First-principles data

[LDA] In4AsN3 (space group Cm) (remark: doubtful: it includes the strain energy of another functional's geometry): E_form = 0.01 eV atom⁻¹
[PBEsol] θ-aluminum(III) oxide, uniaxially strained by +1.5% along [010]: hole effective mass (harmonic mean over directions) = 4.764 m_e
[PBEsol] 6H-carborundum (space group P6_3mc), initial structure: P63mc, variant 2: average volume per atom = 10.4 Å³ per atom [expt.: volume 10.36 Å³/atom (6-layer polytype, diffraction)]
[LDA] trigonal Cu3Sn (space group P-3m1), at 2 GPa: electronic density of states near the Fermi level (within about 0.2 eV) = 0.336 states/eV per atom
[PET-OMAD-S (machine-learned potential)] monoclinic Zr2WVN4 (space group Cm): E_form = -1.15 eV atom⁻¹
[PBEsol] Ti2CrMoAl12 (space group P4/mmm), +1.5% uniaxial strain along [100]: average volume per atom = 15.1 Å³ per atom
[PBEsol] orthorhombic W3Hf5Si6Ge2 (space group Pmm2), uniaxially strained by -1.2% along [010]: average volume per atom = 16.5 Å³ per atom
[MS2] NbW2MoS8 (space group P-6m2) (remark: doubtful): electronic density of states near the Fermi level (within about 0.4 eV) = 0.183 states/eV per atom
[PBEsol] Ru2CuNi (space group Pmmm): average volume per atom = 12.2 Å³ per atom
[SevenNet-l3i5 (machine-learned potential)] VTaC2 (space group P-6m2): lowest optical phonon frequency at Γ (imaginary shown as negative) = 158.2 cm⁻¹
[PET-OMAD-S (machine-learned potential)] trigonal B3PAsSb (space group P3m1): Hill shear modulus = 96.53 GPa, Hill-averaged Young's modulus = 232.1 GPa, elastic tensor component C11 = 268.1 GPa, elastic tensor component C12 = 65.05 GPa, elastic tensor component C13 = 51.18 GPa, elastic tensor component C33 = 297.4 GPa
[PBEsol] Mg3ZnO4 (space group C2/m), C2/m order with 46% unlike pairs: calculated band gap E_g = 2.84 eV
[PBEsol] Sb2Te2Se, freestanding sheet, biaxial in-plane strain ε = +1%: ionization energy = 5.03 eV
[MACE-MPA-0 (machine-learned potential)] orthorhombic Pb2SnTiO6 (space group Amm2): average volume per atom = 13.8 Å³ per atom
[PBE] orthorhombic Ta2O5 (ditantalum pentoxide) (space group Pmm2), uniaxially strained by -0.5% along [100]: hole effective mass (harmonic mean over directions) = 1.901 m_e, strain energy = 0.612 meV atom⁻¹, tension-positive uniaxial stress = -2.658 GPa
[PBE] monoclinic Ag2ZnO2 (space group P2_1/c), +2% (100) biaxial strain: a-axis lattice constant = 8.147 Å, b lattice parameter = 5.883 Å, c = 6.358 Å, density = 6.826 g/cm3, mean distance to the closest neighbouring atom = 2.072 Å, min. O–1NN distance = 1.973 Å
[PBE] rutile titanium(IV) oxide: hole effective mass (harmonic mean over directions) = 3.310 m_e [expt.: TiO2 (anatase, I41/amd): hole mass 0.8 m_e]
[PBE] tetragonal RuCoNi2Si8 (space group P4mm): electronic density of states near the Fermi level (within about 0.4 eV) = 0.286 states/eV per atom
[revPBE] HfZrTiSiO8 (space group I-4m2): calculated minimum direct band gap = 3.714 eV
[WC] orthorhombic InAsO4 (indium orthoarsenate) (space group Cmmm) (remark: doubtful: the gap is so narrow that the bands may be crossed or inverted): calculated band gap E_g = 0.10 eV
[MACE-MPA-0 (machine-learned potential)] tetragonal MnFeNi6 (space group P4/mmm), +2% (001) biaxial strain: average volume per atom = 11.5 Å³ per atom
[rev-vdW-DF2] hexagonal ReSeTe (space group P-6m2): E_form = 0.09 eV atom⁻¹
[PBE+U] orthorhombic Na4Li2VO5 (space group Cmcm): largest local magnetic moment (spin contribution) = 1.010 μ_B
[PET-MAD-S 1.6+D3(BJ) (machine-learned potential)] tetragonal CdZn2O3 (space group I-4m2), +0.75% (001) biaxial strain: average volume per atom = 13.0 Å³ per atom
[PBE] orthorhombic Fe2Co2PtNi7 (space group Pmm2): net spin moment = 1.12 μB/atom
[r2SCAN] Mo (molybdenum): average volume per atom = 15.7 Å³ per atom [expt.: volume 15.58 Å³/atom (diffraction)]
[PET-MAD-S 1.6 (machine-learned potential)] hexagonal SbTaC2 (space group P6_3mc) (remark: doubtful: it relaxed to a cell whose proportions differ from the given one's by over 8%; without LO-TO splitting): highest-frequency Γ mode without LO–TO splitting = 753 cm⁻¹
[PBEsol] orthorhombic WTiSi2 (space group Pmm2), +1% (001) biaxial strain: average volume per atom = 14.5 Å³ per atom
[PBEsol] hexagonal CaCdPb (space group P-62m): a-axis lattice constant = 7.692 Å, c = 4.742 Å, density = 7.374 g/cm3, mean distance to the closest neighbouring atom = 3.074 Å
[PBEsol] trigonal MnVP2 (space group P-3m1): average volume per atom = 12.4 Å³ per atom
[PET-OMAD-S (machine-learned potential)] AlB2-type yttrium diboride (space group P6/mmm): E_form = -0.63 eV atom⁻¹
[PBEsol] trigonal Ca2AsCl (space group P3m1), +1.5% (0001) biaxial strain: ε_s = 10.2